Crystal & Space group & System & observed & Functional & Remark & Result \\
\hline
MnS & R-3m & on the lattice of MnSe & - & r²SCAN+rVV10 & - & conduction-band effective mass 1.26 m0 \\
Fe2Si & P-3m1 & - & - & LDA & - & volume 10.1 Å³/atom \\
strontium lead hafnium oxide SrPbHf2O6 & #51 & Pmma ordering, 67% unlike pairs & - & GGA-PBEsol & - & hole conductivity effective mass (directional harmonic mean) 0.725 m0; median photon energy hν for optical transitions 6.877 eV; ΔE relative to the Imm2 configuration 0.674 meV per atom \\
Tl2MnFCl3 & Immm & - & - & r²SCAN & not the ground state & conduction-band effective mass 0.43 m0 \\
Mg2PN3 & #36 & (100) in-plane biaxial strain of +1.2% & - & mBEEF & - & conduction-band effective mass 0.39 m0 \\
hafnium palladium arsenide HfPdAs & #189 & - & - & LDA & - & computed bandgap 0.00 eV \\
Ag-Ru compound AgRu & #166 & - & - & PET-OMat-S (machine-learned potential) & - & formation energy from the elements 0.55 eV per atom \\
Ba2TiSnO6 & P4/mmm & -0.75% uniaxial strain along [001] & - & rigid-ion Morse (force field) & - & volume 13.4 Å³/atom \\
In2PbCl2Br2 & C2/m & -2.4% biaxial strain in the (001) plane & - & rVV10 & - & hole conductivity effective mass (directional harmonic mean) 0.716 m0; strain energy E_s 1.694 meV per atom; avg. in-plane stress (+ = tension) -0.333 GPa \\
carbon bisulfide (CS2) & #136 & - & - & PET-OMat-S+D3(BJ) (machine-learned potential) & - & formation energy from the elements 0.21 eV per atom \\
In7As4Sb3 & R3 & - & - & SevenNet-l3i5 (machine-learned potential) & - & formation energy from the elements -0.18 eV per atom \\
PtTl2F6 & P-3m1 & - & - & r²SCANh & doubtful: the step to a band edge, which was taken from another method's bands, may not hold here & strong-absorption edge at α = 10 × 10⁴ cm⁻¹ 3.722 eV; R(589 nm) 10.24 %; refractive index at a wavelength of 589 nm 1.941; refractive index at a wavelength of 193 nm 2.539; imaginary refractive index (193 nm) 0.307 \\
strontium vanadium niobium oxide Sr2VNbO6 & #12 & FM spin arrangement & - & HSE & doubtful & computed bandgap 0.54 eV \\
Y-Ti-Ir compound YTi2Ir2 & #139 & - & - & GGA-PBEsol & - & DOS within ~0.2 eV of E_F 0.947 states/eV per atom \\
Sc4Mn2Fe2Si3Ge & #6 & - & - & GGA-PBEsol & - & volume 14.8 Å³/atom \\
cesium trichlorovanadate(II) (CsVCl3) & #194 & (0001) in-plane biaxial strain of +1.5% & unstrained CsVCl3 (P63/mmc): volume = 27.28 Å³/atom (diffraction) & N12 & doubtful: the run may have ended in a false, metastable or unconverged electronic or spin state & volume 27.5 Å³/atom \\